Simulation summary

1. WMoSeS2Te, two-dimensional structure, uniaxial ε = -0.8% along the shortest lattice translation: PET-OMat-S (machine-learned potential) ΔE vs. the undeformed cell 0.647 meV per atom, 2D uniaxial stress σ (positive in tension) -0.833 N/m
2. rutile (titanium(IV) oxide), biaxially strained by +1.5% in the (001) plane, cell otherwise fixed: DFT-PBE ΔE vs. the undeformed cell 6.265 meV per atom, average in-plane stress (tensile positive) 5.918 GPa
3. tetragonal Ba3CoO4F (I4/mcm, no. 140): PBE+U volume per atom 17.3 Å^3/atom
4. tetragonal iron monoxide (P42/mmc, no. 131): PET-OMat-S (machine-learned potential) (remark: not the ground state) volume per atom 12.8 Å^3/atom; vs measured: FeO (R-3m): volume 10.04 Å³/atom (12 K, diffraction)
5. orthorhombic RbScHf2O6 (Amm2, no. 38), under an applied pressure of 7.5 GPa: PET-OMat-S (machine-learned potential) volume per atom 13.5 Å^3/atom
6. orthorhombic VNbO4 (Cmmm, no. 65): LAK electronic DOS in a window of about ±0.2 eV centered on the Fermi energy 0.359 states/eV per atom, spin polarization near the Fermi level 93.48 %, largest local spin magnetic moment μ_spin 1.735 Bohr magnetons
7. TiGeSi2O8 (P3m1), at 10 GPa: PET-OMAD-S (machine-learned potential) volume per atom 18.2 Å^3/atom
8. tetragonal Mn3Co2Ni (P4/mmm, no. 123): DFT-PBEsol magnetic moment per atom 2.10 μB/atom
9. Pb2SSe (Amm2): DFT (LDA) CBM effective mass 0.15 mₑ
10. cubic CsPbF3 (Pm-3m), +0.75% biaxial strain in the (001) plane: DFT-PBEsol calculated density 5.879 g/cc, average nearest-neighbour interatomic distance 2.606 Å, shortest F–neighbor distance in the first coordination shell 2.394 Å, longest F–X distance (X = first-shell neighbor) 2.420 Å, strain along the (001) plane normal -0.315 %; vs measured: unstrained CsPbF3 (Pm-3m): density 6 g/cm³
11. zinc-blende GaN (F-43m): DFT (LDA) volume per atom 11.2 Å^3/atom; vs measured: GaN (P63mc): volume 11.52 Å³/atom (diffraction)
12. Li6MgCl8 (Fm-3m): PET-OMAD-S (machine-learned potential) compression modulus 29 GPa
13. rhombohedral InAlSb2 (R3m, no. 160): LAK volume per atom 34.0 Å^3/atom
14. 3R-niobium(IV) sulfide: DFT-PBE electronic DOS in a window of about ±0.2 eV centered on the Fermi energy 0.863 states/eV per atom, Fermi velocity averaged over the Fermi surface 2.474 10⁵ m/s
15. monoclinic PdCoSi2 (P21/m, no. 11), under uniaxial strain of +2.25% in the [100] direction: DFT-PBE volume per atom 13.4 Å^3/atom
16. GaAlAs2 (Cm), -1.5% uniaxial strain along [100]: HSE06@PBE calculated lowest direct band-gap energy E_dir 1.762 eV